| crystal | symmetry | case | method | result | experiment |
|---|---|---|---|---|---|
| Cr2GaC MAX phase | P63/mmc | - | DFT-PBEsol | mass per unit volume 7.17 g/cm^3; energy relative to competing phases -17 meV per atom; electronic DOS g(EF) 0.74 per eV per atom | density = 6.81 g/cm³ (theoretical density from lattice parameters) |
| CsK₂Ag₃As₂ | R-3m, No. 166 | - | DFT-r2SCAN | net spin moment 0.00 μ_B/atom | - |
| tetragonal InTe | - | - | r²SCAN+rVV10 | net spin moment 0.00 μ_B/atom | - |
| B2 TiCo | Pm-3m | - | DFT-r2SCAN | modulus of rigidity 90 GPa; modulus of elasticity 227 GPa | shear modulus = 54 GPa, Young's modulus = 143 GPa |
| SrAg₂GeS₄ | Ama2, No. 40 | - | DFT-r2SCAN | modulus of rigidity 18 GPa; modulus of elasticity 48 GPa | - |
| ScZr₃N₄ | Pm-3m, No. 221 | - | DFT-r2SCAN | heat of formation -2.02 eV atom⁻¹ | - |
| YTaSi | P4/nmm | - | DFT-r2SCAN | maximum local magnetic moment 0.22 μB; magnetization 0.12 T; magnitude of the spin polarisation of the Fermi-level density of states 23 %; energy by which FM order is favored over the best competing order 10 meV per magnetic atom | - |
| SrMgF₄ | Cmc2₁, No. 36 | - | DFT-r2SCAN | mass per unit volume 3.92 g/cm^3; energy relative to competing phases 18 meV per atom; E_coh per atom 5.19 eV atom⁻¹ | SrMgF4 (Cmcm): density = 3.9 g/cm³ (X-ray density, X-ray powder diffraction) |
| Mn₂Fe₃Ga₃ | Pmmm, No. 47 | - | r²SCAN+DMFT at 600 K with a fixed double counting | minimum of the magnetic-ion character at the VBM and at the CBM (DMFT, 0 if gapless or if the gap is set by a wide band) 0.00 % | - |
| Na₃PdIn₃O₈ | R-3m, No. 166 | - | the RPA on the volume (on PBEsol's orbitals) | RPA equilibrium volume 12.85 Å³/atom | - |
| antifluorite Na2Se | Fm-3m | - | the RPA on formation and cohesion (on r²SCAN's orbitals) | RPA atomization energy per atom 2.77 eV atom⁻¹; formation energy in the random phase approximation -1.31 eV atom⁻¹ | cohesive energy = 2.72 eV per atom (heats of formation), formation enthalpy = -337.7 kJ/mol, or -1.167 eV/atom (single crystal, 298.15 K, average of two measurements, solution calorimetry) |
| Sc₂BiAs | P6₃/mmc, No. 194 | - | DFT-r2SCAN | net spin moment 0.00 μ_B/atom | - |
| Ti3Nb2Ge3 | P63/mcm | double counting: fixed, bands: r2scan, kelvin: 600 | r²SCAN+DMFT at 600 K with a fixed double counting, paramagnetic | paramagnetic DMFT band gap 0.0 eV; mass enhancement m*/m from DFT+DMFT 1.19; γ per formula unit (DMFT) 16.9 mJ/(mol K²); maximum persistent local magnetic moment along one axis in the paramagnetic state (DMFT) 0.16 μB; maximum root-mean-square z component of the instantaneous local moment in DMFT 1.70 μB | - |
| LiTaO₂ | P6₃/mmc, No. 194 | - | DFT-r2SCAN | volume per atom 9.5 Å³/atom | - |
| HfPdH | P4/nmm, No. 129 | - | DFT-r2SCAN | mass per unit volume 12.43 g/cm^3; energy relative to competing phases 1 meV per atom; E_coh per atom 4.94 eV atom⁻¹; electronic DOS g(EF) 0.26 per eV per atom | - |
| Hf₂NbAl (110) surface | Fm-3m, No. 225 | - | DFT-r2SCAN | WF 4.26 eV | - |